{"compound": "Ir4MnNd2As3", "space_group": "#115", "method": "r2SCAN", "cell volume per atom [Å3/atom]": 18.1}
{"compound": "LiTaS3", "space_group": "Pnma", "method": "PET-OMAD-S (machine-learned potential)", "cell volume per atom [Å3/atom]": 18.1}
{"compound": "GaSiSbN4", "space_group": "#146", "method": "PBEsol", "cell volume per atom [Å3/atom]": 17.1}
{"compound": "cadmium telluride (CdTe)", "space_group": "#164", "method": "r2SCAN+D3(BJ)", "cell volume per atom [Å3/atom]": 33.6, "expt.": "CdTe (F-43m): volume 34.01 Å³/atom (diffraction)"}
{"compound": "GaZr4SiC2", "space_group": "#187", "method": "r2SCAN-L", "cell volume per atom [Å3/atom]": 16.6}
{"compound": "ScBiS3", "space_group": "R3c", "method": "r2SCAN", "cell volume per atom [Å3/atom]": 24.0}
{"compound": "Al6N2P3As", "space_group": "#156", "method": "GAM", "cell volume per atom [Å3/atom]": 17.4}
{"compound": "ordered GaTe0.5Se0.5", "space_group": "#46", "system": "biaxially strained by -1.5% in the (001) plane", "method": "r2SCAN", "cell volume per atom [Å3/atom]": 26.3}
{"compound": "AlGa6Mg", "space_group": "#123", "system": "under 10 GPa", "method": "HSE06", "cell volume per atom [Å3/atom]": 15.8}
{"compound": "Al3B4N6As", "space_group": "#160", "system": "biaxially strained by +1.6% in the (0001) plane", "method": "r2SCAN", "cell volume per atom [Å3/atom]": 9.2}
{"compound": "RbTl2AsF6", "space_group": "#225", "method": "PET-MAD-S 1.6 (machine-learned potential)", "cell volume per atom [Å3/atom]": 20.0}
{"compound": "nickel subsulfide (Ni3S2)", "space_group": "#63", "method": "r2SCAN", "cell volume per atom [Å3/atom]": 12.0, "expt.": "Ni3S2 (R32): volume 13.50 Å³/atom (diffraction)"}
{"compound": "MoLiPO", "space_group": "#51", "system": "biaxially strained by -2.4% in the (100) plane", "method": "PBEsol", "cell volume per atom [Å3/atom]": 13.6}
{"compound": "Cd2SiGeP3Bi", "space_group": "#1", "method": "LDA", "cell volume per atom [Å3/atom]": 23.6}
{"compound": "Zn2CdSe3", "space_group": "#156", "method": "PBEsol", "cell volume per atom [Å3/atom]": 24.3}
{"compound": "germanium selenide (GeSe)", "space_group": "#194", "system": "under 1 GPa", "method": "rMS-RPBEl", "cell volume per atom [Å3/atom]": 22.4, "expt.": "GeSe (Pnma) at ambient pressure: volume 22.57 Å³/atom (diffraction)"}
{"compound": "gallium (Ga)", "space_group": "#166", "system": "biaxially strained by -0.75% in the (0001) plane", "method": "PET-MAD-S 1.6 (machine-learned potential)", "cell volume per atom [Å3/atom]": 21.2, "expt.": "unstrained Ga (Cmcm): volume 18.63 Å³/atom (220 K, diffraction)"}
{"compound": "molybdenum diphosphide (MoP2)", "space_group": "#205", "method": "HSE06", "cell volume per atom [Å3/atom]": 18.0}
{"compound": "ReRb2CsO4", "space_group": "#82", "method": "r2SCAN", "cell volume per atom [Å3/atom]": 22.1}
{"compound": "MgVCo4Ga2", "space_group": "P4/mmm", "method": "PBEsol", "cell volume per atom [Å3/atom]": 11.7}
{"compound": "PbSnFe", "space_group": "#46", "system": "spins antiparallel between neighbouring (001) planes", "method": "HISS", "cell volume per atom [Å3/atom]": 22.1}
{"compound": "In2MgSiN4", "space_group": "#121", "method": "HSE06", "cell volume per atom [Å3/atom]": 12.9}
{"compound": "MnCuRbTe2", "space_group": "#119", "system": "+2.4% uniaxial strain parallel to [001]", "method": "HSE06", "cell volume per atom [Å3/atom]": 30.5}
{"compound": "Ti2CaO4", "space_group": "#63", "system": "biaxially strained by +1% in the (001) plane", "method": "r2SCAN", "cell volume per atom [Å3/atom]": 10.9, "expt.": "unstrained Ti2CaO4 (Cmcm): volume 10.87 Å³/atom (diffraction)"}
{"compound": "Ta7Cr", "space_group": "Pmmm", "method": "r2SCAN", "cell volume per atom [Å3/atom]": 17.3}
{"compound": "C3HClTe3", "space_group": "P21/c", "system": "at 6 GPa", "method": "rVV10", "cell volume per atom [Å3/atom]": 18.8}
{"compound": "AlIn3YN5", "space_group": "#160", "method": "r2SCAN", "cell volume per atom [Å3/atom]": 15.1}
{"compound": "ordered LaSi0.25Ge0.75", "space_group": "#8", "method": "SevenNet-l3i5 (machine-learned potential)", "cell volume per atom [Å3/atom]": 26.9}
{"compound": "TaRb3Te4", "space_group": "#217", "method": "HSE06", "cell volume per atom [Å3/atom]": 44.3}
{"compound": "Pd2NiCo", "space_group": "#187", "method": "SevenNet-l3i5 (machine-learned potential)", "cell volume per atom [Å3/atom]": 13.4}
{"compound": "MnP-type palladium monosilicide", "space_group": "#62", "system": "under 3 GPa", "method": "r2SCAN", "cell volume per atom [Å3/atom]": 14.5, "expt.": "PdSi (Pnma) at ambient pressure: volume 14.51 Å³/atom (diffraction)"}
{"compound": "ScHI2", "space_group": "#160", "method": "HSE06+D3", "cell volume per atom [Å3/atom]": 24.0}